cubic rubidium zinc fluoride | GGA-PBE | volume: 14.7 A^3/atom [experiment: RbZnF3 (P63/mmc): volume = 14.50 Å³/atom (diffraction)]
triclinic GeInO$_{7}$ScSi in P1 | MACE-MPA-0 (machine-learned potential) | volume: 12.7 A^3/atom
MoWS6 in P4cc | r2SCAN+D3(BJ) | volume: 23.7 A^3/atom
monoclinic GeHf$_{2}$N$_{8}$Sn$_{3}$ in Pm | GGA-PBEsol | volume: 16.0 A^3/atom
RbAsO3 in Pm-3m | DFT-LDA | volume: 11.5 A^3/atom
monoclinic Hf$_{5}$N$_{5}$O$_{2}$ in C2/m | r²SCAN | volume: 11.5 A^3/atom
fcc palladium | r²SCAN | volume: 15.0 A^3/atom [experiment: volume = 14.75 Å³/atom (diffraction)]
Cd2SSe in R3m | Stillinger-Weber (force field) | volume: 26.2 A^3/atom
orthorhombic AsNbO$_{10}$SbTa in Amm2 | GGA-PBE | volume: 16.2 A^3/atom
orthorhombic GeO$_{4}$Si in C222$_{1}$ | RPBE | volume: 15.0 A^3/atom
HfZrSe4 in P21/m | GGA-PBE | volume: 23.5 A^3/atom
Cu6Br2FI3 in P31m | GFN1-xTB (tight binding) | volume: 25.4 A^3/atom